At the DFT-LDA level, SrCl2 (space group Pnnm) (on the lattice of CaCl2) shows a computed E$_{g}$ of 5.18 eV. Experimentally, unstrained SrCl2 (Fm-3m) has a band gap of 7.5 eV (Cl K and L2).
At the GGA-PBE level, rutile HfO2 (space group P42/mnm) shows a total (electronic + ionic) dielectric constant of 28.3. As measured, HfO2 (phase not stated) has a static permittivity of 25 (298 K).
According to GGA-PBE, PbGeZrTiO$_{6}$ (space group Pmm2) has a computed E$_{g}$ of 1.76 eV.
According to PBE+D3(BJ), In3GaSe4 (space group P3m1) (+1.5% uniaxial strain along [1-100], other dimensions held) (remark: doubtful: the gap is so narrow that the bands may be inverted) has a harmonic mean of the directional hole effective masses of 0.091 m_0.